First-principles data

Compound & Symmetry & Case & Theory & Remark & Result & experimental value \\
\hline
Mg3Sn3Zn2O8 & P4mm, #99 & - & HSE & - & theoretical energy band gap 1.38 eV & - \\
Mn4Al4SiGe3 & I4mm & - & DFT-LDA & doubtful: it includes the strain energy of another functional's geometry & ΔE_mix vs. P4/nmm MnAlGe and P4/nmm MnAlSi 4.213 meV/atom & - \\
Ag2B & P63/mmc & - & r²SCAN & - & near-Fermi-level density of states (DOS, window half-width ≈ 0.2 eV) 0.345 states/eV per atom; direction-averaged ω_p 7.118 eV; unscreened plasma energy in the basal plane 6.735 eV; ħω_p,c 7.828 eV; product of resistivity and electron mean free path, averaged over directions 9.058 10⁻¹⁶ Ω m²; (ρλ)_ab 9.214 10⁻¹⁶ Ω m² & - \\
Cu2InGaTe4 & I-4 & - & GGA-PBEsol & without LO-TO splitting & maximum zone-center phonon frequency (no LO-TO splitting) 269 1/cm & - \\
Sr3Ca2ZnN3Cl3 & Cm, #8 & - & HISS & - & theoretical energy band gap 3.70 eV & - \\
ordered Mg0.25Zn0.75O & R-3m, #166 & - & MACE-MPA-0+D3(BJ) (machine-learned potential) & - & average volume per atom 9.8 Å^3/atom & - \\
CdS & R3m, #160 & (0001)-plane biaxial strain: +1.5% & MACE-MPA-0 (machine-learned potential) & without LO-TO splitting & maximum zone-center phonon frequency (no LO-TO splitting) 268 1/cm & CdS (F-43m): highest zone-centre phonon 246 cm⁻¹ (film, 4.1 nm, 100 K, in situ resonant Raman) \\
Ta3Pd2Zn & P4mm, #99 & at the lattice parameters of Zr3Pd2Zn & r²SCAN & - & theoretical energy band gap 0.00 eV & - \\
ordered Mg0.5Zn0.5S0.25Se0.75 & P3m1, #156 & +2% [11-20] uniaxial strain & r²SCAN & - & E(ε) − E(0) 1.760 meV/atom; uniaxial normal stress (compression negative) 1.178 GPa & - \\
CdSnO3 & P21/m, #11 & -0.75% [010] uniaxial strain & r2SCAN+D3(BJ) & without LO-TO splitting & maximum zone-center phonon frequency (no LO-TO splitting) 690 1/cm & - \\
ordered SnS0.25Se0.25Te0.5 & R-3m, #166 & - & PET-OMat-S (machine-learned potential) & - & softest optical mode frequency at q = 0 (negative if unstable) -39.66 1/cm & - \\
BaMgC4 & Cmmm, #65 & - & GGA-PBEsol & - & electron band mass 0.53 m₀ & - \\
ordered ZnS0.2Te0.8 & R3m, #160 & - & MACE-MPA-0 (machine-learned potential) & without LO-TO splitting & maximum zone-center phonon frequency (no LO-TO splitting) 273 1/cm & - \\
InGeCrF6 & P3, #143 & +0.75% [11-20] uniaxial strain & r2SCAN+rVV10 & doubtful & E(ε) − E(0) 0.141 meV/atom; uniaxial normal stress (compression negative) 0.389 GPa & - \\
ordered In0.25Al0.75As & Pmm2, #25 & - & mTASK & - & theoretical direct band gap 2.546 eV & - \\
AuGaSe2 & I-42d & on the lattice of AgGaSe2 & r²SCAN & without LO-TO splitting & maximum zone-center phonon frequency (no LO-TO splitting) 230 1/cm & - \\